DFT results

* La4RhO7 (C2/m, #12): r²SCAN bulk modulus 127 GPa
* AlSiTe (R-3m, #166): r²SCAN bulk modulus 24 GPa
* K6Mn3Br14 (P3, #143): r²SCAN+rVV10 bulk modulus 12 GPa
* CdGaPS (R3m, #160): r²SCAN+rVV10 bulk modulus 75 GPa
* Mn6Co6Ga3Ge (R-3m, #166): r²SCAN bulk modulus 146 GPa
* BaGeS3 (P21/c, #14): r²SCAN bulk modulus 33 GPa
* Ca3Pd4Ge4 (Immm, #71): r²SCAN bulk modulus 95 GPa
* MgCdGe2As4 (I-4, #82): r²SCAN bulk modulus 60 GPa
* Tm4Pd3Ge (Pmm2, #25): r²SCAN bulk modulus 95 GPa
* BeCdSn2As4 (I-4, #82): r²SCAN+rVV10 bulk modulus 64 GPa
* HfZr2C3 (Immm, #71): r²SCAN bulk modulus 236 GPa
* WMn2B4 (Immm, #71): PBEsol bulk modulus 320 GPa
* Zr3InN (Pm-3m, #221): PBEsol bulk modulus 151 GPa
* Sb2Se2S (R-3m, #166): r²SCAN bulk modulus 25 GPa
* scheelite scandium vanadate: r²SCAN bulk modulus 174 GPa [experimental value: ScVO4 (zircon, I41/amd): bulk modulus 178 GPa (300 K, high-pressure powder XRD)]
* SrZnIn2Sn (I4mm): r²SCAN bulk modulus 46 GPa
* ZrSn2Se4 (Pbam): r²SCAN+rVV10 bulk modulus 21 GPa
* DyNi6Si4 (P-6m2, #187): r²SCAN bulk modulus 188 GPa
* Ag2ZrF7 (C2/c, #15): r²SCAN+rVV10 bulk modulus 89 GPa
* Dy5Se7 (C2/m, #12): r²SCAN bulk modulus 71 GPa
* CaNbN2 (R-3m, #166): r²SCAN bulk modulus 206 GPa
* Sr4LaTe5 (I4/mmm, #139): r²SCAN+rVV10 bulk modulus 41 GPa
* EuRuB4 (Pbam, #55): r²SCAN bulk modulus 206 GPa
* GdAl22O34 (P-1): r²SCAN bulk modulus 167 GPa
* TaPd2 (Immm, #71): r²SCAN bulk modulus 225 GPa
* alpha-Sr2V2O7 (P-1): r²SCAN bulk modulus 58 GPa
* CaZnSe2 (Pmn21): r²SCAN+rVV10 bulk modulus 48 GPa
* ordered Hg0.8Zn0.2Se (R3m, #160): r²SCAN+rVV10 bulk modulus 55 GPa
* MnAsO4 (manganese(III) arsenate) (P21/c, #14): r²SCAN bulk modulus 74 GPa
* SnO2 (tin dioxide) (P-3m1, #164): r²SCAN+rVV10 bulk modulus 72 GPa [experimental value: SnO2 (P42/mnm): bulk modulus 212.3 GPa (single crystal, 298 K, ultrasonic pulse superposition)]
* KSmB12 (Fm-3m, #225): PBEsol bulk modulus 157 GPa
* Cu3Zn4Ga (P-6m2, #187): r²SCAN bulk modulus 120 GPa